First-principles data

When ZrC (Fm-3m) is measured, the volume is 12.98 Å³/atom (298 K, diffraction). We ran DFT (PBE) on rock salt zirconium carbide [Fm-3m, #225] and found that its volume is 13.1 Å³ per atom. We ran DFT (PBEsol) on chalcopyrite lithium indium telluride and found that its volume is 32.4 Å³ per atom.